Calculated properties

β-PbO [Pbcm]
functional: rev-vdW-DF2
volume: 19.6 Å^3/atom
experiment: volume 19.30 Å³/atom (diffraction)

cubic Cl$_{3}$KMn
functional: DFT-PBEsol
volume: 23.8 Å^3/atom

cubic CSnTi$_{3}$ [Pm$\bar{3}$m]
functional: DFT-PBEsol
volume: 14.8 Å^3/atom

AgCu2S2O10 [C2/m], at 5 GPa
functional: DFT-r2SCAN
remark: doubtful: a label or description may not fit the structure that was computed
volume: 11.0 Å^3/atom

trigonal C$_{2}$Hf$_{3}$S$_{2}$Ti [P$\bar{3}$m1]
functional: DFT-r2SCAN
volume: 14.2 Å^3/atom

cubic Ag$_{4}$BiSn [F$\bar{4}$3m]
functional: DFT (LDA)
volume: 20.0 Å^3/atom

tetragonal Cs$_{2}$I$_{5}$Sc [P4/mmm], uniaxial strain ∥ [001]: +1.5%
functional: DFT-r2SCAN
volume: 51.3 Å^3/atom

Ru3Ni2GeSi4 [Amm2]
functional: DFT-r2SCAN
volume: 12.2 Å^3/atom

tetragonal Ir$_{7}$Ni [I4/mmm]
functional: optB86b-vdW
volume: 14.0 Å^3/atom

monoclinic Co$_{10}$CuPd [Cm]
functional: PET-OMat-S (machine-learned potential)
volume: 11.3 Å^3/atom

rhombohedral C$_{2}$N$_{2}$NbTi$_{3}$ [R$\bar{3}$m], under an applied pressure of 3 GPa
functional: DFT-r2SCAN
volume: 10.0 Å^3/atom

cubic perovskite O$_{3}$PbTi
functional: PET-OMAD-S (machine-learned potential)
volume: 12.0 Å^3/atom
experiment: O3PbTi (P4mm): volume 12.63 Å³/atom (diffraction)

cubic MoPt$_{3}$ [Pm$\bar{3}$m], (001)-plane biaxial strain: +0.75%
functional: MEAM (force field)
volume: 14.9 Å^3/atom

FeCoMn [Pnma]
functional: DFT-HSE06
volume: 9.8 Å^3/atom

monoclinic Cd$_{4}$HgS$_{4}$Te [Cm], (001)-plane biaxial strain: -1.6%
functional: DFT-PBEsol
volume: 26.2 Å^3/atom

rhombohedral Ge$_{5}$Se$_{7}$Sn$_{2}$ [R$\bar{3}$m], (0001)-plane biaxial strain: -3%
functional: DFT-PBEsol
volume: 22.1 Å^3/atom

trigonal Ga$_{2}$Pt$_{2}$Sn [P$\bar{3}$m1]
functional: PET-OMat-S (machine-learned potential)
volume: 18.8 Å^3/atom

trigonal GaIn$_{7}$Se$_{5}$Te$_{3}$ [P3m1], (0001)-plane biaxial strain: +3%
functional: MACE-MPA-0+D3(BJ) (machine-learned potential)
volume: 32.7 Å^3/atom

TiRu [Imma]
functional: DFT-r2SCAN
volume: 14.6 Å^3/atom
experiment: TiRu (Pm-3m): volume 14.47 Å³/atom (diffraction)

MgHf3Pt2 [P4/mmm]
functional: optB88-vdW
volume: 19.0 Å^3/atom

Pb5SnS5Se [Pm], -2% uniaxial strain along [100]
functional: DFT-HSE06
volume: 26.7 Å^3/atom

TaTiSi3C5 [Cm], -2% uniaxial strain along [001]
functional: PET-OMAD-S (machine-learned potential)
volume: 11.5 Å^3/atom

monoclinic C$_{4}$H$_{8}$Cl$_{2}$N$_{8}$Zn [P2$_{1}$/c]
functional: PET-OMat-S+D3(BJ) (machine-learned potential)
volume: 11.8 Å^3/atom
experiment: volume 12.12 Å³/atom (293 K, diffraction)

ZnZr4In5 [P4/mmm]
functional: vdW-DF3-opt2
volume: 21.3 Å^3/atom

LaIrC2 [P41]
functional: PET-OMat-S (machine-learned potential)
volume: 15.4 Å^3/atom

Ni2PdCu6Sn3 [Imm2], at 20 GPa
functional: DFT-r2SCAN
volume: 12.5 Å^3/atom

MgZnO2 [C2/m], +1.5% biaxial strain in the (001) plane
functional: PET-MAD-S 1.6 (machine-learned potential)
volume: 9.7 Å^3/atom

BaTeCl [C2/m]
functional: DFT-PBEsol
volume: 32.8 Å^3/atom

α-O$_{2}$Se, uniaxial strain ∥ [100]: -3.6%
functional: r2SCAN+D3(BJ)
volume: 14.3 Å^3/atom
experiment: unstrained O2Se (P42/mbc): volume 14.75 Å³/atom (286 K, diffraction)

gamma-Ti3O5 [C2/c], -2.4% uniaxial strain along [100]
functional: GFN1-xTB (tight binding)
volume: 9.4 Å^3/atom
experiment: unstrained Ti3O5 (C2/c): volume 10.68 Å³/atom (300 K, diffraction)

tetragonal Co$_{4}$P$_{3}$Sr [P4/mmm]
functional: MS-PBEl
volume: 14.3 Å^3/atom

monoclinic As$_{4}$Ni$_{2}$Pd$_{2}$TiZr$_{2}$ [Pm]
functional: DFT-PBEsol
volume: 16.2 Å^3/atom